Simulation summary

In in Im-3m, +1% uniaxial strain along [111]
functional: GGA-PBE
a-axis lattice constant: 3.797 Å
ρ_calc: 6.965 g/cm^3
mean nearest-neighbour distance: 3.278 Å
minimum first-shell distance around In: 3.278 Å
d_max from In to its first coordination shell: 3.319 Å
average transverse strain: -0.384 %
experiment: unstrained In (distorted fcc, I4/mmm): density 7.3 g/cm³

InGa4BN6 in P3m1, #156
functional: r²SCAN
electron effective mass m*: 0.22 mₑ

Co in Fm-3m, #225, antiferromagnetic order between adjacent (111) planes
functional: PW91
theoretical VBM–CBM gap: 0.00 eV
experiment: Co (A1, Fm-3m): band gap 0 eV (metallic, no gap)

GeSiO4 in P-421m, #113
functional: MACE-MPA-0 (machine-learned potential)
mean atomic volume: 8.9 Å3/atom

ZrTiSe4 in P-4m2, #115
functional: GGA-PBEsol
density of states within about 0.2 eV of the Fermi energy: 0.130 states/eV per atom

Au2BrI in Amm2, #38, biaxially strained by +2% in the (010) plane
functional: r2SCAN+rVV10
remark: doubtful: it includes the strain energy of another functional's geometry
E(ε) − E(0): 5.245 meV/atom

D03 Fe3Ga, spin polarisation off
functional: revPBE
mean atomic volume: 11.6 Å3/atom
experiment: Fe3Ga (Pm-3m): volume 12.67 Å³/atom (diffraction)

SiO2 in P6222, #180
functional: PBE+D3
theoretical lowest direct band-gap energy E_dir: 5.745 eV
experiment: SiO2 (P42/mnm): optical gap 8.75 eV (single crystal, 290 K, optical absorption threshold)

cubic HfO2
functional: MACE-MPA-0+D3(BJ) (machine-learned potential)
GH: 117.4 GPa
Young's modulus (Voigt–Reuss–Hill average): 306.1 GPa
energy per atom referenced to the Pca21 structure: 40.73 meV/atom
Poisson's ratio (Hill): 0.303
polycrystalline P-wave velocity: 6.185 km/s
polycrystalline shear wave velocity: 3.287 km/s
experiment: HfO2 (P21/c): shear modulus 109.2 GPa (powder, sonic resonance at room temperature); HfO2 (monoclinic, P21/c): Young's modulus 246 GPa (ceramic, 298 K); HfO2 (phase not stated): Poisson's ratio 0.2

SnSiO4 in P-3m1, #164
functional: rigid-ion Morse (force field)
single-crystal elastic constant C44: 18.09 GPa
Poisson's ratio (Hill): 0.367
polycrystalline P-wave velocity: 6.985 km/s
polycrystalline shear wave velocity: 3.198 km/s
Debye characteristic temperature from elastic data: 381.3 K

NiS in P4/nmm, #129
functional: DFT-LDA
density of states within about 0.2 eV of the Fermi energy: 1.028 states/eV per atom
⟨vF⟩: 3.453 10⁵ m/s

Ta4CN in P31m, #157
functional: GGA-PBE
density of states within about 0.4 eV of the Fermi energy: 0.329 states/eV per atom

InGaSb2 in P3m1, #156
functional: PET-OMat-S+D3(BJ) (machine-learned potential)
remark: without LO-TO splitting
maximum zone-center phonon frequency (no LO-TO splitting): 200 1/cm

FeO in Fm-3m, #225
functional: DFT-LDA
net magnetization: 1.96 Bohr magnetons per atom

hexagonal BaVS3 in P63/mmc
functional: GGA-PBE
mean atomic volume: 22.4 Å3/atom
experiment: volume 22.06 Å³/atom (diffraction)

NbSiC2 in P3m1, #156, P = 8 GPa
functional: GGA-PBEsol
a-axis lattice constant: 3.156 Å
lattice parameter c: 21.61 Å
ρ_calc: 5.167 g/cm^3
mean nearest-neighbour distance: 1.937 Å
⟨d⟩ from the Nb site to its 4 NNs: 2.036 Å

Ru2FeSn in Fm-3m
functional: SevenNet-l3i5 (machine-learned potential)
ΔHf: 0.03 eV atom⁻¹

TaNbP2 in P-6m2, at 8 GPa
functional: PBE+rVV10L
theoretical VBM–CBM gap: 0.00 eV

PbSnO2 in R3m, -3% biaxial strain in the (0001) plane
functional: HSE06@PBE
theoretical VBM–CBM gap: 1.70 eV

RbAgI2 in P-3m1
functional: HSE
theoretical VBM–CBM gap: 3.38 eV

In4PAsSb2 in R3m, #160, shear strain of +3% between the [1-100] and [0001] directions
functional: GGA-PBEsol
theoretical VBM–CBM gap: 0.00 eV

willemite-II Si3N4 in I-43d, #220
functional: LAK
theoretical lowest direct band-gap energy E_dir: 5.344 eV
experiment: Si3N4 (cubic spinel, Fd-3m): band gap 4.8 eV (powder, soft X-ray absorption and emission spectroscopy)

V3O7F in Cmmm, #65
functional: r²SCAN
largest on-site spin moment: 0.000 μB

LiO8 in C2/m, +2% biaxial strain in the (001) plane
functional: rev-vdW-DF2
density of states within about 0.2 eV of the Fermi energy: 0.407 states/eV per atom
E(ε) − E(0): 2.583 meV/atom
⟨σ∥⟩ (tension positive): 1.793 GPa